Computed values

tetragonal Zr2PdSb3 [P-4m2]; r2SCAN (remark: without LO-TO splitting); highest zone-center phonon frequency 192 cm⁻¹
trigonal Pb2NiF6 [P-3]; BEEF-vdW (remark: without LO-TO splitting); highest zone-center phonon frequency 379 cm⁻¹
orthorhombic NbRuIrCu [Pmmm]; vdW-DF-C09; formation energy -0.2 eV per atom
cubic TiRuNiAl [F-43m]; optPBE-vdW (remark: without LO-TO splitting); highest zone-center phonon frequency 308 cm⁻¹
tetragonal Rb2AgF5 [P4/mmm]; PBEsol; volume 20 Å³ per atom
L10 CoPt [P4/mmm], -2% strain applied along the [001] axis; optB88-vdW; volume 13 Å³ per atom [expt.: unstrained CoPt (P4/mmm): volume = 13.34 Å³/atom (diffraction)]
monoclinic ordered MgHf0.5Ti0.5N2 [P2/m], +1% strain applied along the [001] axis; HSE06; theoretical smallest direct gap 1.650 eV; energy relative to the unstrained cell 1.372 meV/atom; uniaxial stress, positive in tension 4.496 GPa
tetragonal Si3Ge2Sn [I-4m2]; r2SCAN; lattice constant a 4.019 Å; lattice constant c 17.15 Å; density 4.176 g/cm³; mean distance to the nearest neighbour 2.437 Å; shortest distance from Sn to its first shell of neighbours 2.588 Å; longest distance from Sn to its first shell of neighbours 2.588 Å